marcasite-type RuSb2 (010) (16.7 Å thick film) was studied in DFT (r2SCAN), where its computed band gap Eg equals 0.0 eV. Experiment gives bulk RuSb2 (orthorhombic marcasite-type, Pnnm) a band gap of 0.29 eV (single crystal, electrical resistivity).

Within PBEsol+D3, the (11-20) surface of CdZn2O3 in P3m1 (8.4 Å film) (remark: doubtful: it includes the strain energy of another functional's geometry) is found to have a γ_surf of 1.2 J m⁻².

A neutral missing N atom in willemite-II Si3N4 in I-43d (28-atom host supercell) was studied in DFT (PBE), where its mean outward NN displacement Δr around the defect equals -0.053 angstrom and its maximum host-atom displacement equals 0.079 angstrom.

Within DFT (PBE), ordered BiAl0.5Ga0.5O3 in R3 is found to have a ρ_calc of 8.428 g/cc, an average distance from each atom to its closest neighbor of 2.005 angstrom, a unit cell dimension a of 5.511 angstrom, a c-axis length of 13.72 angstrom, an average bond length from Ga to its 6 closest atoms of 2.034 angstrom and an average bond length from Al to its 6 closest atoms of 1.955 angstrom.

Neutral antisite Si on the W sublattice in TaWSi4 in C2/m (pure-element reservoirs, 36-atom supercell) was studied in MACE-MPA-0 (machine-learned potential), where its defect formation energy equals 3.7 eV.

Ni2PI (010) in Cm (5.6 Å thick film) was studied in DFT-LDA, where its computed band gap Eg equals 0.0 eV.

A nanosheet of ordered Hf0.5Zr0.5S2 in P2/m (number of layers: 1) was studied in DFT-LDA, where its cleavage energy equals 0.3 J m⁻².

Within DFT (PBE), a substitutional Pt impurity at the Co site in La2FeCoSi2 in P-4m2 (1-in-4 replacement) is found to have an energy of substitution of -0.9 eV.

Within LAK, TeSe3 in Im-3m is found to have a computed band gap Eg of 0.0 eV.

B3NP2 (100) in Imm2 (6.0 Å thick film) was studied in SCAN, where its computed Eg^dir equals 1.601 eV.

CoPt3Si4 in Pm was studied in r²SCAN+rVV10, where its N(E) within ~0.4 eV of EF equals 0.246 states/eV per atom.

Within DFT-LDA, the (110) surface of TiWRu2 in P4/mmm (8.4 Å film) (remark: doubtful: it includes the strain energy of another functional's geometry) is found to have a γ_surf of 2.9 J m⁻².

PdNiSi2 in Pmn21 was studied in DFT (r2SCAN), where its N(E) within ~0.2 eV of EF equals 0.234 states/eV per atom.

Within DFT (PBEsol), YNi2B2C (100) in I4/mmm (7.0 Å thick film) is found to have a γ_surf of 2.5 J m⁻².

A substitutional Ru impurity at the Co site in TaMoCo4 in F-43m (1-in-16 replacement) was studied in DFT (PBEsol), where its N(E) within ~0.4 eV of EF equals 1.589 states/eV per atom.

Within DFT (PBEsol), Pt3Ni3Ge2Si in Pm is found to have an E_form of -0.5 eV/atom.